First-principles data

[PBEsol+SOC] PbCoGdSi2 (Fmm2): net spin moment = 1.4 μ_B/atom
[r2SCAN] W3VN4 (Pmm2), Bi_{W} (site 1 of 3), 1/12 substitution: lattice parameter a = 2.871 Å, cell length b = 5.716 Å, lattice constant c = 4.951 Å, average distance from the dopant site to its 6 nearest neighbors = 2.407 Å, lattice volume change on a per-atom basis = 3.681 %
[r2SCAN] WTi2Si2, (101)-oriented slab, ~11 Å thick, indexed on the ordered crystal's axes: calculated energy band gap = 0.0 eV
[PBEsol] Al4CrHf (Pmma), neutral V_{Cr}, 24 atoms per supercell: N(E) within ~0.4 eV of EF = 0.587 states/eV per atom, spin polarisation in the vicinity of the Fermi level = -2.62 %, net μ_spin per cell = 2.057 μ_B, maximum local spin moment = 1.012 μ_B
[rev-vdW-DF2] L12 titanium trialuminide(111) surface (Pm-3m), t_film = 9.1 Å: WF = 4.5 eV
[HSE06] Ni8Y3Ca (Cm), Zn_{Ni} (site 3 of 4), 1/24 substitution: N(E) within ~0.4 eV of EF = 0.411 states/eV per atom
[PBEsol] HfTi4NbN6 (P3m1), Mn substituting for Ti (site 1 of 4), 1 in 16: ΔE_sub = 3.7 eV
[PET-MAD-S 1.6 (machine-learned potential)] AgMo5 (C2/m): E_form = 0.3 eV per atom
[HSE06] AlIn3N4 (Pmm2), Pb_{In} (site 2 of 2), 1/12 substitution: calculated gap between the highest occupied and lowest unoccupied levels = 0.000 eV
[r2SCAN+rVV10] ScKSe2(11-20) surface (R-3m), t_film = 3.9 Å: CBM depth below vacuum = 2.6 eV
[HSE06] YPdAuAg (I-4m2), (100) surface, 8.3 Å film: N(E) within ~0.2 eV of EF = 0.473 states/eV per atom
[TASK] Al3ZnCo2 (P4/mmm): N(E) within ~0.2 eV of EF = 0.247 states/eV per atom, spin polarisation in the vicinity of the Fermi level = 33.90 %, maximum local spin moment = 0.686 μ_B
[r2SCAN+rVV10] BaNiCu2 (R-3m), (11-20) surface, 8.3 Å film: surface energy = 1.1 J/m^2
[SevenNet-l3i5 (machine-learned potential)] RuCr3 (P4/mmm) (remark: doubtful: it relaxed to a cell whose proportions differ from the given one's by over 8%): stiffness matrix element C44 = 87.24 GPa, ν (Hill average) = 0.379, polycrystalline longitudinal elastic wave velocity vl = 5.923 km/s, polycrystalline shear wave velocity = 2.616 km/s, Debye characteristic temperature from elastic data = 378.9 K
[SevenNet-0 (machine-learned potential)] Sc3Ir2Cu (P2/m): volume = 17 Å^3/atom
[rev-vdW-DF2] PtHf2TiSe8 (P2/m): volume = 23 Å^3/atom
[HSE06] ZnPtSr2(010) surface (P21/m), t_film = 8.8 Å: WF = 2.8 eV
[r2SCAN] Zn3MgTe4(11-20) surface (P3m1), t_film = 10.8 Å: calculated energy band gap = 2.5 eV; vs measured: bulk Zn3MgTe4 (alloy, F-43m): band gap 2.4 eV (UV-vis-NIR transmittance)
[LDA] Mn2AlO6, (10-10) film, about 8 Å thick (on the ordered crystal's own axes), with Cr for the outermost Mn: CBM depth below vacuum = 6.8 eV
[revTPSS] Al7P4As3 (R3): calculated energy band gap = 1.5 eV
[PET-OMAD-S (machine-learned potential)] AgPd (P-6m2), neutral Ag_{Pd}, in the palladium-rich limit, using a cell of 36 atoms: ΔEf = 0.1 eV
[AM05] CaKSbI6(11-20) surface (P312), t_film = 3.9 Å: CBM depth below vacuum = 4.0 eV
[MACE-MPA-0 (machine-learned potential)] C15 Co2Ti (Fd-3m), Mg_{Co}, 1/16 substitution: ΔE_sub = 1.5 eV
[r2SCAN] Ni8SnAs2 (P-1), (100) surface, 8.2 Å film: mean distance to the closest neighbouring atom = 2.335 Å, slab thickness between the outermost nuclei = 7.360 Å, shortest interatomic contact = 2.249 Å
[BLYP] Pt4NiGa (Cmmm), (100) surface, 7.8 Å film: net spin moment = 0.2 μ_B/atom
[rev-vdW-DF2] W2ReS5Se (Cm), sheet, 2 layers (remark: doubtful): WF = 4.3 eV
[PBEsol] SrSbO3 (R3): E_form = -2.1 eV per atom
[v2-sregTM] CaMnIrGe2 (I-4m2), (100) surface, 6.0 Å film: net spin moment = 0.7 μ_B/atom
[r2SCAN+SOC] Rh2Ru(001) surface (I4/mmm), t_film = 17.0 Å: N(E) within ~0.2 eV of EF = 1.068 states/eV per atom
[PET-MAD-S 1.6 (machine-learned potential)] eta-Sn4Au (Ccce): E_form = 0.0 eV per atom; vs measured: Sn4Au (η, Aea2): formation enthalpy -38.7 kJ/mol, or -0.0802 eV/atom (273 K)
[PBEsol] Pt9Ge5As (Pm), dopants on nearby sites: N(E) within ~0.4 eV of EF = 0.390 states/eV per atom
[r2SCAN] AlCoIrMg (F-43m), Rh_{Co}, 1/8 substitution: N(E) within ~0.4 eV of EF = 0.458 states/eV per atom